DFT results

- Mg2La2Sb2N (space group I4/mmm): PET-OMAD-S (machine-learned potential) second-order elastic constant C44 6.05 GPa, ν (Hill average) 0.351, longitudinal sound speed in the polycrystalline material 3.932 km s⁻¹, polycrystalline shear wave velocity 1.884 km s⁻¹, Θ_D (elastic) 220.7 K
- delafossite CuGaO2 (space group R-3m): r2SCAN-L volume 11 Å3/atom [experimental value: volume 11.32 Å³/atom (diffraction)]
- Hf2Zr2CN3 (space group Cmmm): MACE-MPA-0 (machine-learned potential) Hill shear modulus 156.6 GPa, modulus of elasticity (Hill average) 392.3 GPa, ν (Hill average) 0.253, longitudinal sound speed in the polycrystalline material 6.812 km s⁻¹, polycrystalline shear wave velocity 3.918 km s⁻¹, Θ_D (elastic) 564.6 K
- Zn5NiO6 (space group C2/m), sheared by +3% between the [100] and [010] axes: r²SCAN total magnetic moment per atom 0.2 μB/atom
- KCd2AlS4 (space group I-42m): PET-OMat-S+D3(BJ) (machine-learned potential) second-order elastic constant C44 17.85 GPa, ν (Hill average) 0.343, longitudinal sound speed in the polycrystalline material 4.061 km s⁻¹, polycrystalline shear wave velocity 1.983 km s⁻¹, Θ_D (elastic) 230.8 K
- LaAg2 (space group I4/mmm): LDA (VWN) density of states within about 0.2 eV of the Fermi energy 0.666 states/eV per atom, mean Fermi velocity ⟨v_F⟩ 4.788 10⁵ m/s
- K4SeSO6 (space group P3m1), -3% biaxial (0001) strain at constant perpendicular cell length: LDA calculated bandgap energy 4.2 eV
- CsCl-type RuSi (space group Pm-3m), -3.6% uniaxial strain along [111], other dimensions held: r²SCAN lowest ω_opt(Γ) (< 0 if imaginary) 238.5 cm-1